Simulation summary

formula	space group	case	method	remark	result	experimental value
WMo	Cmmm	+1% biaxial strain in the (100) plane	GGA-PBEsol	-	lattice constant a 3.121 Å; lattice constant b 4.487 Å; lattice constant c 4.498 Å; density 14.75 g/cm³; mean distance to the nearest neighbour 2.733 Å; shortest distance from W to its first shell of neighbours 2.733 Å	-
BiNbC2	P63mc	at 1 GPa	PBE+D3(BJ)	-	lattice constant a 3.446 Å; lattice constant c 14.00 Å; density 7.518 g/cm³; mean distance to the nearest neighbour 2.113 Å; shortest distance from C to its first shell of neighbours 2.050 Å; longest distance from C to its first shell of neighbours 2.297 Å	-
zinc-blende ZnS	-	(111)-plane biaxial strain: -1%	GGA-PBE	-	lattice constant a 5.420 Å; density 4.066 g/cm³; mean distance to the nearest neighbour 2.344 Å; shortest distance from S to its first shell of neighbours 2.344 Å; longest distance from S to its first shell of neighbours 2.354 Å; strain normal to the (111) plane 0.605 %	unstrained ZnS (cubic, F-43m): a = 5.409 Å; unstrained ZnS (zinc blende, F-43m): density = 4.1 g/cm³ (average for mineral)
tetragonal WO₃	#130	-	GGA-PBE	-	lattice constant a 5.340 Å; lattice constant c 7.969 Å; density 6.775 g/cm³; mean distance to the nearest neighbour 1.842 Å	a = 5.288, c = 7.863 Å (diffraction); WO3 (P21/c): density = 7.16 g/cm³ (crystalline, approximate)
Zr₂Fe₃In₃Sn	#193	-	GGA-PBE	-	lattice constant a 8.194 Å; lattice constant c 5.856 Å	-
LaNi₂Si₃	#191	(0001)-plane biaxial strain: +2.4%	GGA-PBEsol	-	lattice constant a 5.316 Å; lattice constant c 3.752 Å; density 6.159 g/cm³; mean distance to the nearest neighbour 2.531 Å; shortest distance from La to its first shell of neighbours 3.069 Å; longest distance from La to its first shell of neighbours 3.253 Å	-
Ga3AlAs4	P3m1	-	r²SCAN	-	lattice constant a 3.998 Å; lattice constant c 13.18 Å; density 4.877 g/cm³; mean distance to the nearest neighbour 2.453 Å	-
HfTi3O8	Immm	-1% uniaxial strain along [010]	GGA-PBE	-	lattice constant a 6.626 Å; lattice constant b 6.609 Å; lattice constant c 12.19 Å; density 5.600 g/cm³; mean distance to the nearest neighbour 1.969 Å; shortest distance from Hf to its first shell of neighbours 2.065 Å	-
rutile-type NiF₂	-	-	GGA-PBEsol	doubtful	lattice constant a 4.566 Å; lattice constant c 3.065 Å; density 5.025 g/cm³; mean distance to the nearest neighbour 1.950 Å; shortest distance from Ni to its first shell of neighbours 1.950 Å; longest distance from Ni to its first shell of neighbours 1.996 Å	a = 4.65 Å, density = 4.7 g/cm³ (298 K)
BaSr₂Sn₃O₆	#5	(001)-plane biaxial strain: -2.4%	r²SCAN	-	lattice constant a 9.669 Å; lattice constant b 5.713 Å; lattice constant c 7.428 Å; density 6.192 g/cm³; mean distance to the nearest neighbour 2.188 Å; shortest distance from O to its first shell of neighbours 2.037 Å	-
Ge₄SSe₃	#6	+2.4% uniaxial strain parallel to [100]	rVV10	-	lattice constant a 4.616 Å; lattice constant b 3.852 Å; lattice constant c 11.07 Å; density 4.719 g/cm³; mean distance to the nearest neighbour 2.564 Å; shortest distance from Se to its first shell of neighbours 2.610 Å	-
Au2PbSnO4	P-3m1	-	LDA	doubtful	lattice constant a 3.449 Å; lattice constant c 12.49 Å; mean distance to the nearest neighbour 2.079 Å	-
InGaAlN₃	#8	-	GGA-PBEsol	-	lattice constant a 12.06 Å; lattice constant b 3.260 Å; lattice constant c 7.773 Å; density 5.697 g/cm³; mean distance to the nearest neighbour 1.950 Å; β of the conventional cell 104.7 °	-
defect chalcopyrite ZnIn₂Se₄	-	(001)-plane biaxial strain: -1%	GGA-PBEsol	-	lattice constant a 5.619 Å; lattice constant c 11.62 Å; density 5.532 g/cm³; mean distance to the nearest neighbour 2.496 Å; shortest distance from Se to its first shell of neighbours 2.454 Å; longest distance from Se to its first shell of neighbours 2.605 Å	unstrained ZnIn2Se4 (defect chalcopyrite, I-4): a = 5.711, c = 11.42 Å (298 K), density = 5.44 g/cm³
Ag5CuSn2	Pmm2	+1.5% biaxial strain in the (001) plane	GGA-PBEsol	-	lattice constant a 4.782 Å; lattice constant b 5.910 Å; lattice constant c 5.018 Å; density 9.839 g/cm³; mean distance to the nearest neighbour 2.862 Å; shortest distance from Ag to its first shell of neighbours 2.852 Å	-
GdRu₄Ga₈	#139	(001)-plane biaxial strain: +3%	GGA-PBEsol	-	lattice constant a 8.800 Å; lattice constant c 5.326 Å; density 9.013 g/cm³; mean distance to the nearest neighbour 2.656 Å; shortest distance from Ru to its first shell of neighbours 2.586 Å; longest distance from Ru to its first shell of neighbours 2.702 Å	-
Ba3BPO3	P63/mmc	-	GGA-PBEsol	-	lattice constant a 5.469 Å; lattice constant c 13.35 Å; density 4.819 g/cm³; mean distance to the nearest neighbour 2.129 Å; shortest distance from Ba to its first shell of neighbours 2.691 Å; longest distance from Ba to its first shell of neighbours 2.741 Å	a = 5.502, c = 13.506 Å (diffraction)
CdZn₂O₃	#44	(001)-plane biaxial strain: -1.5%	GGA-PBEsol	-	lattice constant a 3.252 Å; lattice constant b 9.864 Å; lattice constant c 4.841 Å; density 6.228 g/cm³; mean distance to the nearest neighbour 1.996 Å; shortest distance from Zn to its first shell of neighbours 1.953 Å	-
AgCoHf₂F₁₁	#12	-	PBE+U	-	lattice constant a 9.271 Å; lattice constant b 6.932 Å; lattice constant c 7.773 Å; β of the conventional cell 115.2 °	-
ScLuAl₂O₆	#164	at 5 GPa	GGA-PBEsol	-	lattice constant a 3.261 Å; lattice constant c 11.36 Å; density 5.870 g/cm³; mean distance to the nearest neighbour 1.903 Å; mean distance from the Sc site to its 6 nearest neighbours 2.116 Å	-
TmFeBi₃	#57	-	GGA-PBE	-	lattice constant a 12.63 Å; lattice constant b 6.468 Å; lattice constant c 6.266 Å	-
Sn₃Se₅S	-	free-standing 2D crystal	GGA-PBEsol	-	lattice constant a 6.541 Å; mean distance to the nearest neighbour 2.655 Å; height between the outermost atoms 3.193 Å; shortest distance from Sn to its first shell of neighbours 2.594 Å; longest distance from Sn to its first shell of neighbours 2.713 Å	-
Hg₂Zn₅S₆Te	#160	-	GGA-PBEsol	-	lattice constant a 3.948 Å; lattice constant c 68.62 Å; density 5.636 g/cm³; mean distance to the nearest neighbour 2.377 Å; shortest distance from Zn to its first shell of neighbours 2.285 Å; longest distance from Zn to its first shell of neighbours 2.623 Å	-
zinc-blende SiGe	-	-	r²SCAN	-	lattice constant a 5.544 Å; density 3.926 g/cm³; mean distance to the nearest neighbour 2.401 Å	-
Ti₅NbC₃N₃	#8	-0.8% uniaxial strain parallel to [100]	r²SCAN	-	lattice constant a 10.05 Å; lattice constant b 3.055 Å; lattice constant c 8.644 Å; density 5.671 g/cm³; mean distance to the nearest neighbour 2.114 Å; shortest distance from C to its first shell of neighbours 2.065 Å	-
Ag₂CeAs₂	#164	-	GGA-PBE	-	lattice constant a 4.350 Å; lattice constant c 6.830 Å; density 7.502 g/cm³; mean distance to the nearest neighbour 2.745 Å; shortest distance from As to its first shell of neighbours 2.693 Å; longest distance from As to its first shell of neighbours 2.952 Å	-
ZrTiS₄	#164	(0001)-plane biaxial strain: -2.4%	PBE+D3(BJ)	-	lattice constant a 3.425 Å; lattice constant c 11.31 Å; density 3.865 g/cm³; mean distance to the nearest neighbour 2.470 Å; shortest distance from S to its first shell of neighbours 2.424 Å; longest distance from S to its first shell of neighbours 2.517 Å	-
Na₂SO₄-V	-	(001)-plane biaxial strain: +1.5%	GGA-PBEsol	-	lattice constant a 5.967 Å; lattice constant b 9.944 Å; lattice constant c 12.26 Å; density 2.593 g/cm³; mean distance to the nearest neighbour 1.733 Å; shortest distance from O to its first shell of neighbours 1.496 Å	Na2SO4 (Fddd): a = 5.868, b = 9.829, c = 12.302 Å (diffraction, on the paper's own axes); unstrained Na2SO4 (Fddd): density = 2700 kg/m³, or 2.7 g/cm³ (323 to 373 K)
MoAsBr	#160	at 0.5 GPa	PBE+D3(BJ)	-	lattice constant a 3.254 Å; lattice constant c 19.20 Å; density 7.094 g/cm³; mean distance to the nearest neighbour 2.563 Å; shortest distance from Br to its first shell of neighbours 2.586 Å; longest distance from Br to its first shell of neighbours 2.586 Å	-
alpha-BiB3O6	C2	-	GGA-PBE	-	lattice constant a 6.885 Å; lattice constant c 6.697 Å; density 4.513 g/cm³; mean distance to the nearest neighbour 1.457 Å; β of the conventional cell 105.1 °; shortest distance from B to its first shell of neighbours 1.345 Å	a = 7.12, b = 4.995, c = 6.508 Å (four-circle X-ray diffraction, on the paper's own axes), density = 4.9 g/cm³
NaCr₂NbO₆	#146	-	PBE+U	-	lattice constant a 5.268 Å; lattice constant c 14.12 Å	-
AlSb	-	free-standing 2D crystal	GGA-PBEsol	-	lattice constant a 3.427 Å; mean distance to the nearest neighbour 2.790 Å; height between the outermost atoms 5.933 Å; shortest distance from Al to its first shell of neighbours 2.769 Å; longest distance from Al to its first shell of neighbours 2.812 Å	-